Benchmark for CoC4N2H8O4 (C2/m)

### Volume
| source | value | notes |
|---|---|---|
| MACE-MPA-0+D3(BJ) (machine-learned potential) | 8.678 Å³/atom | calculated |
| r2SCAN+D3(BJ) | 8.513 Å³/atom | calculated |
| HSE06+D3 | 8.626 Å³/atom | calculated |
| r2SCAN+rVV10 | 8.442 Å³/atom | calculated |
| rVV10 | 8.674 Å³/atom | calculated |
| lab | 8.70 Å³/atom | 120 K, diffraction |